Computed values

orthorhombic CoPTe in Pca2_1 | mBEEF (remark: doubtful: it includes the strain energy of another functional's geometry) | formation enthalpy -0.3 eV per atom
monoclinic SrCuInS3 in P2_1/m | HISS | calculated minimum direct band gap 2.162 eV
monoclinic Be2Hg5Te7 in Cm, neutral vacancy on the Hg sublattice (VHg) (site 4 of 5), 42-atom cell | mBEEF (remark: doubtful: the moment doesn't fit the electron count, so bands are partly filled on this k-mesh) | net spin magnetic moment per cell 0.666 Bohr magnetons | largest atomic spin magnetic moment 0.059 Bohr magnetons
triclinic HgTl4S2 in P-1, (100) face, 3.9 Å film | GGA-PBEsol | surface energy γ 0.2 J/m2
triclinic ScAgH4Cr2O10 in P-1, neutral H interstitial (H_i), 36-atom cell | HLE17 (remark: doubtful: differences from other cells or methods may come from unequal k-meshes, smearings or other settings) | largest atomic spin magnetic moment 1.106 Bohr magnetons
tetragonal Ta2MoPd in P4/mmm | GGA-PBEsol | Debye temperature from elastic wave velocities 302.8 K
orthorhombic Mg5Rh6Bi in Cmmm, (010) face, 6.6 Å film | PET-OMAD-S (machine-learned potential) | surface energy γ 1.7 J/m2
monoclinic YAu4 in C2/m, (001) face, 9.4 Å film | rMS-RPBEl (remark: doubtful: it includes the strain energy of another functional's geometry) | surface energy γ 1.0 J/m2
Tl2PbHfS4 in C2/c | r²SCAN | length of lattice vector a 15.59 Å | length of lattice vector b 8.277 Å | c-axis lattice parameter 6.776 Å [experimental value: a = 15.47, b = 8.226, c = 6.71 Å (on the paper's own axes)]
Pd2AuAgSn4 in P2/m | GGA-PBEsol | DOS within ~0.4 eV of EF 0.372 states/eV per atom
rhombohedral MgGeSn2O6 in R3, Ga atom occupying a Sn lattice site (GaSn) (site 2 of 2), 1 in 8 | GGA-PBEsol (remark: doubtful: the cell isn't fully relaxed) | net spin magnetic moment per cell 0.994 Bohr magnetons | largest atomic spin magnetic moment 0.109 Bohr magnetons
orthorhombic Rb3AuSn4 in Pmmn, (100) face, 7.1 Å film | HSE | calculated band gap Eg 1.3 eV
Fe2Co2Pd, (101) film, about 11 Å thick (on the ordered crystal's own axes) | r²SCAN | net spin moment 2.0 μB/atom
tetragonal Pd4Te in P-42_1c, (001) face, 8.6 Å film | rVV10 (remark: doubtful: it includes the strain energy of another functional's geometry) | surface energy γ 1.1 J/m2
triclinic ScCu2Zn10 in P-1 | LDA | DOS within ~0.4 eV of EF 0.353 states/eV per atom
NiCu, (001) film, about 12 Å thick | GGA-PBEsol | vacuum work function 5.0 eV